| compound | symmetry | system | method | remark | result | expt. |
|---|---|---|---|---|---|---|
| CeSb (cerium antimonide) | Fm-3m, cubic | -2% biaxial strain in the (001) plane | SevenNet-0 (machine-learned potential) | - | V/N 31.3 Å³ per atom | - |
| GeLaPbPt2 | Pmm2, orthorhombic | - | PET-MAD-S 1.6 (machine-learned potential) | - | V/N 21.8 Å³ per atom | - |
| MnTi3 | Cmmm, orthorhombic | - | PBEsol | - | calculated Eg 0.00 eV | - |
| NiPS3 | C2/m | +2.25% shear strain between [100] and [010] | PBE+D3(BJ) | - | hole effective mass (harmonic mean over directions) 0.764 m0; largest local spin magnetic moment μ_spin 1.078 Bohr magnetons; total energy per atom referenced to zero strain 1.546 meV per atom; stress in shear 1.240 GPa | unstrained NiPS3 (monoclinic layered honeycomb, C2/m): ordered moment 1.05 μB (for Ni, quoted from earlier experiment) |
| LaAlO3 (lanthanum aluminate) | P3m1, trigonal | - | RPBE | - | calculated min. direct gap 2.285 eV | LaAlO3 (R-3c): band gap 5.6 eV (single crystal, optical measurement) |
| AsGa3P2 | P3m1, trigonal | +2.25% uniaxial strain along [0001], other dimensions held | PET-OMat-S (machine-learned potential) | without LO-TO splitting | maximum zone-center phonon frequency (no LO-TO splitting) 339 cm^-1 | - |
| ordered Hf0.5Zr0.5O2 | I41/a, tetragonal | - | optB88-vdW | - | calculated Eg 4.35 eV | - |
| CN4Si2 | Aea2, orthorhombic | +3.6% biaxial strain in the (001) plane | PBE | - | calculated Eg 4.09 eV | - |
| O9Pr2Ta2 | C2/m, monoclinic | - | PBEsol | - | ρ_calc 7.591 g/cm3; ⟨dNN⟩ 2.034 Å; lattice parameter along the a axis 15.23 Å; unit-cell parameter b 3.811 Å; lattice parameter c 6.447 Å; angle between the a and c axes of the conventional cell 112.9 degrees | - |
| Mg2PbSi | P63/mmc | - | PBEsol | - | lattice parameter along the a axis 4.958 Å; lattice parameter c 9.168 Å; ρ_calc 4.830 g/cm3; ⟨dNN⟩ 2.947 Å | - |
| GeI3Tl | P21/m, monoclinic | - | SCAN | doubtful: it includes the strain energy of another functional's geometry | E_f -0.58 eV per atom | - |
| C3Nb2W | P-3m1, trigonal | +2% biaxial strain in the (0001) plane | PBE | - | V/N 11.3 Å³ per atom | - |
| Ti3Pd3GeSi2 | P-62m | -3.6% biaxial strain in the (0001) plane, other dimensions held | SCAN | - | N(E) within ~0.2 eV of EF 0.478 states/eV per atom | - |
| TaMoGeSi3 | Amm2 | +0.75% biaxial strain in the (001) plane | PBE | - | N(E) within ~0.2 eV of EF 0.264 states/eV per atom | - |
| BFe2Sb | P21, monoclinic | +2.25% biaxial strain in the (001) plane | PBE | - | net magnetic moment μ 0.91 μ_B/atom | - |
| CNdRh3 | Pm-3m, cubic | +1.5% biaxial strain in the (001) plane, other dimensions held | r2SCAN | - | total energy per atom referenced to zero strain 8.468 meV per atom; half-trace of the in-plane stress tensor (compression negative) 6.131 GPa | - |
| HfO8Si2Sn | I-4m2, tetragonal | - | PBEsol | - | V/N 10.7 Å³ per atom | - |
| Cd2Te3Zn | Imm2, orthorhombic | - | PBE | - | hole effective mass (harmonic mean over directions) 0.146 m0 | - |
| BiInPbTe4 | I-4m2, tetragonal | - | r2SCAN | - | V/N 35.5 Å³ per atom | - |
| MnSiF6 | P4/mmm | - | rev-vdW-DF2 | - | net magnetic moment μ 0.58 μ_B/atom | - |
| Cu2GeTe4Zn | I-42m, tetragonal | - | LDA | - | V/N 25.6 Å³ per atom | - |
| O6Si2Sn | C2, monoclinic | - | GW (G0W0@PBEsol) | - | calculated Eg 6.00 eV | - |
| ordered Mg0.5Zn0.5Te | P3m1, trigonal | -0.8% biaxial strain in the (0001) plane | PBEsol | - | lowest q = 0 optical phonon frequency ν_opt (minus sign if imaginary) 37.02 cm^-1 | - |
| Na2SeO4 (sodium selenate) | Fddd, orthorhombic | +0.8% uniaxial strain along [001] | HSE06 | - | calculated min. direct gap 5.314 eV | - |